DFT results

r²SCAN+rVV10 gives CuMg2GeSe4 in I-42m, tetragonal a volume of 24.7 Å^3/atom.

r²SCAN gives Ca3Au2Ge in Cmmm, orthorhombic a formation energy per atom of -0.74 eV per atom.

r²SCAN predicts that ZrTi2Ga2 in P4/mbm, tetragonal has a mean Bader charge on zirconium atoms of 0.74 e, a mean Bader charge on titanium atoms of 1.01 e and a mean Bader charge on gallium atoms of -1.38 e.

r²SCAN gives YSc3Ni2 in Pmc21 a formation energy per atom of -0.27 eV per atom.

r²SCAN+U predicts that Sr5Mn5O13 in P4/m has a T_N of 230 K, a mean-field ordering temperature of 479 K and a Curie–Weiss temperature of 170 K.

r²SCAN+rVV10 predicts that C16H12Cd3N2O16 in P-1, triclinic has a V_zz(N) of -7.55 ×10²¹ V/m², an EFG asymmetry parameter η at the N site of 0.24, a magnitude of e²qQ/h at the N site of 3.73 MHz and a max. NQR freq. (N) of 3.03 MHz.

r²SCAN+SOC predicts that Cu2SnCl6 in R3, rhombohedral has a valence-band spin splitting of 18 meV, a VB spin-splitting coefficient α of 0.06 eV Å and a spin splitting Δ_CB of 0.00 meV.

r²SCAN+rVV10 gives Tl4Dy3ErS8 in R-3m, rhombohedral a m*_DOS (electrons) of 1.8 m₀, a N_c at 300 K of 6.3e+19 cm^-3, an energy of the next conduction band above the lowest one of 0.00 eV, a m_h* of 0.36 m₀, a density of states effective mass of holes of 0.40 m₀ and an effective density of states at the valence band edge at 300 K of 6.4e+18 cm^-3.

r²SCAN gives SrAlSi in P-6m2, hexagonal a strontium 4d density of states at the Fermi energy per eV per strontium atom of 0.60, an aluminum 3p density of states at the Fermi energy per eV per aluminum atom of 0.27 and a silicon 3p density of states at the Fermi energy per eV per silicon atom of 0.16.

r²SCAN+rVV10 gives VRuBi in P4/nmm a Re(ε) at 633 nm of 9.0 and an ε″(633 nm) of 28.

r²SCAN gives Ba2EuV2O8 in R-3m an energy above the convex hull of 37 meV/atom, a cohesion energy of 6.05 eV per atom and a density ρ of 5.48 g/cm3.

r²SCAN gives La3RhC4 in C2/m, monoclinic a minimum C–C interatomic distance of 1.32 Å, a Rh–C nearest-neighbor distance of 1.98 Å and a La–C nearest-neighbor distance of 2.59 Å.

r²SCAN gives MgNiGe2 in Cmcm, orthorhombic a volume of 15.6 Å^3/atom.

r²SCAN gives the 99Ru Mössbauer spectrum of La2NiRu2 in Immm, orthorhombic a δ_IS (Ru, rel. to Ru metal) of 0.24 mm/s, a Ru Mössbauer quadrupole coupling constant e²qQ of -0.61 mm/s, a V_zz(Ru) of -7.93 ×10²¹ V/m² and an EFG asymmetry parameter η at the Ru site of 0.77.

r²SCAN+U predicts that Rb2Co2PaO6 in Cm has a Co–O nearest-neighbor distance of 1.77 Å, a Pa–O nearest-neighbor distance of 2.10 Å and a Rb–O nearest-neighbor distance of 2.97 Å.

r²SCAN+rVV10 shifted to the HSE06 gap gives CuCdCl4·4H2O in P-1, triclinic a refractive index at 589 nm in a direction 51° from the b axis of 1.67, a refractive index at 589 nm in a direction 43° from the b axis of 1.68 and a n(589 nm) at 46° from c of 1.81.

r²SCAN gives Sc2ZrPtO in P4/mmm, tetragonal an imaginary part of the dielectric constant due to interband transitions at 0.5 eV of 35, an imaginary part of the dielectric constant due to interband transitions at 0.75 eV of 26, an imaginary part of the dielectric constant due to interband transitions at 1 eV of 23, an imaginary part of the dielectric constant due to interband transitions at 1.25 eV of 23, an imaginary part of the dielectric constant due to interband transitions at 1.5 eV of 19 and an imaginary part of the dielectric constant due to interband transitions at 2 eV of 15.

r²SCAN+U+rVV10 gives Na2PbMnCl6 in R3, rhombohedral a formation energy per atom of -1.71 eV per atom.

r²SCAN shifted to the HSE06 gap gives Re3S4Br in P2_1/c, monoclinic a refractive index n_b at 589 nm of 3.07, a n (λ = 589 nm, E nearly ⊥ ab) of 3.08 and an index of refraction at 589 nm along a principal axis tilted 5° from a of 3.30.

r²SCAN predicts that Ca3Ta2O8 in C2/c, monoclinic has a mean atoms-in-molecules (AIM) basin volume for Ca of 12.6 Å3, a mean atoms-in-molecules (AIM) basin volume for Ta of 9.4 Å3 and a mean atoms-in-molecules (AIM) basin volume for O of 15.7 Å3.

r²SCAN gives In3SeCl7 in P3m1, trigonal a r2SCAN band gap without spin-orbit coupling of 3.11 eV.

r²SCAN+rVV10 gives NH4(H3PO4)(H2PO4) in P2_1/c, monoclinic a volume of 8.8 Å^3/atom. Experimentally, NH4(H3PO4)(H2PO4) (P21/c) has a volume of 8.93 Å³/atom (diffraction).

r²SCAN+U shifted to the HSE06 gap predicts that SrCr2O4 in P2_1/m, monoclinic has a long-wavelength index of refraction of 2.03, an electronic dielectric constant of 4.12, a refractive index n (λ = 589 nm) of 2.08, a birefringence Δn at long wavelengths of 0.053, an optical birefringence at 589 nm of 0.061 and an Abbe no. of 29.

r²SCAN+rVV10 predicts that XeTe4O4F20 in P-1, triclinic has a Xe 5p electron count per atom (filled states) of 3.6, an occupied Xe 5p band centre relative to the VBM of -4.51 eV, a Te 5s electron count per atom (filled states) of 0.7, an occupied Te 5s band centre relative to the VBM of -9.66 eV, a Te 5p electron count per atom (filled states) of 1.0 and an occupied Te 5p band centre relative to the VBM of -5.56 eV.

r²SCAN gives Ag3Mg2USe6 in C2/m, monoclinic an electron effective mass at 9° from the normal to the bc plane of 1.7 m₀, an electron effective mass along the b axis of 3.0 m₀ and a m_e* at 9° from c of 3.8 m₀.

r²SCAN+rVV10 predicts that HgMnTe2 in R3m, rhombohedral has a Hg 5d electron count per atom (filled states) of 10, a barycentre of the filled part of the Hg 5d band referenced to the Fermi energy of -6.23 eV, a Mn 3d electron count per atom (filled states) of 5.5, a barycentre of the filled part of the Mn 3d band referenced to the Fermi energy of -3.46 eV, a Te 5s electron count per atom (filled states) of 1.9 and a barycentre of the filled part of the Te 5s band referenced to the Fermi energy of -11.46 eV.

r²SCAN predicts that Mg3Ag2Ga2 in Immm, orthorhombic has a mean atoms-in-molecules (AIM) basin volume for Mg of 6.9 Å3, a mean atoms-in-molecules (AIM) basin volume for Ag of 30.8 Å3 and a mean atoms-in-molecules (AIM) basin volume for Ga of 23.2 Å3.

r²SCAN+rVV10 predicts that C14H9F3N3 in P-1 has a C 2p electron count per atom (filled states) of 2.6, an occupied C 2p band centre relative to the VBM of -5.93 eV, a H 1s electron count per atom (filled states) of 0.7, an occupied H 1s band centre relative to the VBM of -6.71 eV, a N 2p electron count per atom (filled states) of 3.1 and an occupied N 2p band centre relative to the VBM of -5.36 eV.

r²SCAN predicts that Sr2RhPt3Ge4 in P-4m2, tetragonal has an unscreened plasma frequency of 4.19 eV, a v_F,rms of 5.44 ×10⁵ m/s, a resistivity–mean free path product (ρλ) of 15.9 ×10⁻¹⁶ Ω m², a ħω_p,min of 1.76 eV, a largest principal value of ω_p of 4.98 eV and a ρλ product along the best axis of 11.3 ×10⁻¹⁶ Ω m².

r²SCAN gives SrNiIrSi2 in I-4m2, tetragonal a strontium 4d density of states at the Fermi energy per eV per strontium atom of 0.38, a nickel 3d density of states at the Fermi energy per eV per nickel atom of 0.60, an iridium 5d density of states at the Fermi energy per eV per iridium atom of 0.49 and a silicon 3p density of states at the Fermi energy per eV per silicon atom of 0.31.

r²SCAN gives Ti6Pd5Cu in Immm, orthorhombic a Ti 3d electron count per atom (filled states) of 2.9, a barycentre of the filled part of the Ti 3d band referenced to the Fermi energy of -1.75 eV, a Pd 4d electron count per atom (filled states) of 9.2, a barycentre of the filled part of the Pd 4d band referenced to the Fermi energy of -3.86 eV, a Cu 3d electron count per atom (filled states) of 9.6 and a barycentre of the filled part of the Cu 3d band referenced to the Fermi energy of -3.32 eV.

r²SCAN gives Ni8RuS8 in Fm-3m, cubic a volume of 14.4 Å^3/atom.